AcLaTl2Se2S2 [P2/m], +1.5% shear deformation between [010] and [100]; r²SCAN; calculated minimum vertical band gap: 2.399 eV
Cd4MgS4Se [R3m], +0.8% biaxial strain in the (11-20) plane; HSE06; calculated minimum vertical band gap: 1.768 eV
ordered Cs0.5Rb0.5VN2 [F-43m]; GLLB-SC; calculated minimum vertical band gap: 1.287 eV
ZnIn2Se4 (zinc indium selenide) [P-42m]; HSE06; calculated minimum vertical band gap: 1.822 eV; hole effective mass (harmonic mean over directions): 0.356 m₀; vs experiment: ZnIn2Se4 (phase not stated): smallest direct gap 2.0 eV
ordered Mg0.5Zn0.5PbTe2 [R3m], using the MgHg2ZnTe4 cell parameters; r2SCAN+rVV10+SOC; calculated minimum vertical band gap: 0.832 eV
ordered SnS0.25Se0.25Te0.5 [Pmm2], using the Pb4SSeTe2 cell parameters; r²SCAN (remark: doubtful: the gap is so narrow that the bands may be crossed or inverted); calculated minimum vertical band gap: 0.117 eV
CaMgPO4F [C2/c]; LDA; calculated minimum vertical band gap: 5.637 eV
ordered Ga0.6Al0.4Sb [I-4m2]; LDA; calculated minimum vertical band gap: 0.527 eV; vs experiment: Ga0.6Al0.4Sb (alloy, F-43m): band gap 1.16 eV (300 K, cast ingot, p-type 8.6e17 to 2.8e18 cm-3, optical)
AgF [P63/mmc], +2.4% biaxial strain in the (0001) plane; HSE06 (remark: doubtful: it relaxed to a cell whose proportions differ from the given one's by over 8%); calculated minimum vertical band gap: 1.961 eV; E_strain: 2.396 meV/atom; avg. in-plane stress (+ = tension): 1.059 GPa; vs experiment: unstrained AgF (Fm-3m): smallest direct gap 4.63 eV (single crystal, direct transition at zone centre)
AsNS2F6 [C2/m], at p = 0.5 GPa; r2SCAN+rVV10; calculated minimum vertical band gap: 2.587 eV
ScAsSe3 [P2_1/m]; r2SCAN50; calculated minimum vertical band gap: 2.930 eV
RbYS2 [P-3m1]; HSE06; calculated minimum vertical band gap: 3.809 eV
ordered BaYAgSe0.5S2.5 [Cm], using the Ba2La2Ag2SeS5 cell parameters; DD-RSH-CAM; calculated minimum vertical band gap: 2.751 eV
Al2GaB2P5 [Cm], +4.5% uniaxial strain along [010]; HSE06; calculated minimum vertical band gap: 1.474 eV; E_strain: 17.75 meV/atom; stress along the uniaxial loading direction (positive for tension): 7.401 GPa
KZn4P3 [R-3m]; HSE12s; calculated minimum vertical band gap: 1.414 eV
TiSiC2 [P-4m2], at p = 5 GPa; HSE06; calculated minimum vertical band gap: 1.535 eV
high-pressure hexagonal dilithium carbonate; LDA; calculated minimum vertical band gap: 4.140 eV; vs experiment: Li2CO3 (C2/c): optical gap 7.5 eV (roughly, between 7.1 and 7.6 eV by the onset's assumed shape, at 295 K, by reflection electron energy loss spectroscopy)
ordered InSe0.5S0.5 [Cm], uniaxial [010] strain of -2%; HSE06+D3(BJ); calculated minimum vertical band gap: 2.258 eV
CsC2O2 [C2/m]; N12-SX; calculated minimum vertical band gap: 4.357 eV
K2H2S [C2/c]; PBEsol; calculated minimum vertical band gap: 3.845 eV
H2AlBr5 [P1]; DD-r2SCANH; calculated minimum vertical band gap: 7.273 eV
Sc2O2Se [P-3m1]; HSE03; calculated minimum vertical band gap: 2.732 eV
CsVOBr3Cl [P1]; HSE06; calculated minimum vertical band gap: 2.099 eV
B4PAsSb2 [I-42m]; r2SCAN+D3(BJ); calculated minimum vertical band gap: 0.918 eV